Computed values

With optB88-vdW, we obtain for Hf4Zr2TiIrSi8 [Pm, No. 6] a density of states within about 0.4 eV of the Fermi level of 0.410 states/eV per atom.
With DFT (PBE), we obtain for the (010) surface of ZrSiC2 [Pmc21] (12.5 Å film) a mean distance to the nearest neighbour of 1.961 Å, a distance between the film's outermost nuclei of 10.23 Å and a shortest distance between two atoms of 1.879 Å.
Calculations on MnP-type NiSi with RPBE yield a density of states within about 0.2 eV of the Fermi level of 0.315 states/eV per atom.
With DFT (PBE), we obtain for a (110)-oriented surface of chalcopyrite-type LiPN2 (6.4 Å film) an ionization potential of 5.9 eV.
Calculations on a (010)-oriented surface of CdAs [Pbca, No. 61] (11.7 Å film) with PBE+D3 yield a calculated smallest direct gap of 0.554 eV.
Calculations on a (110)-oriented surface of RhAl3 [P4/mmm, No. 123] (6.1 Å film) with MACE-MPA-0 (machine-learned potential) yield a surface energy of 1.3 J/m².
As measured, BN (P-6m2) has an optical gap of 5.83 eV (film, 1 layer, UV-vis absorption). With DFT (LDA), we obtain for a 2D sheet of BN [P-6m2, No. 187] (2 layers) a calculated band gap of 4.4 eV.
With MACE-MPA-0 (machine-learned potential), we obtain for MgZrO3 [R-3, No. 148] a formation energy of -3.2 eV per atom.